DFT-PBE run on 1T-zirconium(IV) sulfide finished: E_form = -1.57 eV/atom; vs expt.: formation enthalpy = -577.4 kJ/mol (hexagonal, 298 K)
DFT (r2SCAN) run on Pd2As (palladium arsenide) (Imm2), no spin finished: E_form = -0.35 eV/atom
r2SCAN+D4 run on NH4P (P-1) finished: E_form = -0.14 eV/atom
DFT (r2SCAN) run on PbReO3 (R-3c) finished: E_form = -1.38 eV/atom
r2SCAN+rVV10 run on ZrCl3 (zirconium trichloride) (P6_322) finished: E_form = -2.01 eV/atom; vs expt.: ZrCl3 (phase not stated): formation enthalpy = -179 kcal/mol (single crystal, 298.15 K)
DFT-PBE run on Ba2Ta4O11 (barium tantalum oxide) (Pm) finished: E_form = -2.71 eV/atom
r2SCANh run on BaPb2TeO6 (Cm) finished: E_form = -1.65 eV/atom
DFT (r2SCAN) run on NaZn4Sb3 (sodium zinc antimonide) (P-6m2) finished: E_form = -0.18 eV/atom
DFT (r2SCAN) run on NiTeO4 (P2_1/c) finished: E_form = -1.12 eV/atom
DFT (r2SCAN) run on LaTaO4 (lanthanum tantalate) (I4_1/amd) finished: E_form = -3.42 eV/atom
DFT (r2SCAN) run on CdTiO3 (cadmium titanium oxide) (P2_1/c) finished: E_form = -2.48 eV/atom; vs expt.: CdTiO3 (hexagonal, R-3): formation enthalpy = -1186.6 kJ/mol, or -2.4597 eV/atom (298 K)
optB86b-vdW run on TlAgS (thallium silver sulfide) (Pnma) finished: E_form = -0.22 eV/atom; vs expt.: formation enthalpy = -72.91 kJ/mol (298 K, EMF)